* (110) tetragonal Pt5Ni4 surface (space group I4/mmm), film thickness 22.7 Å: PBEsol vacuum work function 5.5 eV
* (0001) rhombohedral Mg3Au2Ag2 surface (space group R-3m), film thickness 6.7 Å: HSE06 (remark: doubtful) vacuum work function 3.7 eV
* (110) orthorhombic iridium monosilicide surface, film thickness 9.8 Å: r²SCAN+D3(BJ) vacuum work function 4.9 eV [experimental value: IrSi (Pnma): work function = 5.08 eV (photoemission in UHV)]
* (110) tetragonal Sc4RuAg3 surface (space group P4/mmm), film thickness 4.6 Å: r²SCAN vacuum work function 3.5 eV
* VIr3In2 (space group P4/mmm), (110) surface, 6.2 Å film: PBEsol vacuum work function 4.6 eV
* (101) tetragonal ordered Hf0.8Zr0.2Co surface (space group P4/mmm), film thickness 9.2 Å: PBEsol vacuum work function 4.0 eV
* (110) cubic LiTaRuSi surface (space group F-43m), film thickness 19.1 Å: HSE06 vacuum work function 3.5 eV
* (10-11) rhombohedral HfNiSi surface (space group R-3m), film thickness 3.5 Å: r²SCAN+rVV10 vacuum work function 3.7 eV
* (10-10) hexagonal Zr6ZnSb2 surface (space group P-62m), film thickness 6.6 Å: HSE06 vacuum work function 3.5 eV
* (101) tetragonal ScTi4Ir5 surface (space group P4/mmm), film thickness 8.7 Å: rMS-RPBEl vacuum work function 3.7 eV
* (001) monoclinic Nb2W8Mo surface (space group C2/m), film thickness 6.8 Å: r²SCAN vacuum work function 3.8 eV
* Na (space group Im-3m), (111) surface, 9.6 Å film: PBEsol (remark: doubtful: the k-mesh, or the interpolation on it, may be too coarse) vacuum work function 2.5 eV [experimental value: Na (Im-3m): work function = 2.8 eV (approximate value)]
* RuNi2Cu2Al5, (110) film, about 8 Å thick (on the ordered crystal's own axes): BEEF-vdW vacuum work function 4.9 eV
* AuAg2Sn (space group I-4m2), (100) surface, 4.3 Å film: PBEsol vacuum work function 4.3 eV
* Hf5Ru6Sn (space group Immm), (001) surface, 13.6 Å film: HSE06 vacuum work function 4.4 eV
* BaPtAl2 (space group Cmcm), (001) surface, 14.6 Å film: r²SCAN vacuum work function 3.3 eV
* Pd6AuIn5 (space group Immm), (001) surface, 20.5 Å film: r²SCAN vacuum work function 4.5 eV
* GeSiC (space group I-4m2), (100) surface, 10.0 Å film: OFR2 vacuum work function 4.5 eV
* (010) monoclinic Zr2IrZn surface (space group P2_1/m), film thickness 4.3 Å: optB88-vdW vacuum work function 3.4 eV
* FeTaTe3 (space group P21/m), sheet, 1 layer: BEEF-vdW vacuum work function 5.0 eV
* (11-20) rhombohedral SrAu6Ge surface (space group R-3m), film thickness 10.3 Å: MS1 vacuum work function 4.7 eV
* silicon telluride, neutral Si vacancy (V_Si) (4-fold site) in a sheet, 30-site supercell: HSE06 vacuum work function 4.8 eV
* (11-20) hexagonal Cr4GeC2As surface (space group P-6m2), film thickness 5.9 Å: r²SCAN (remark: doubtful) vacuum work function 4.7 eV
* (100) orthorhombic Sc5AsSe4 surface (space group Immm), film thickness 5.7 Å: rev-vdW-DF2 vacuum work function 3.5 eV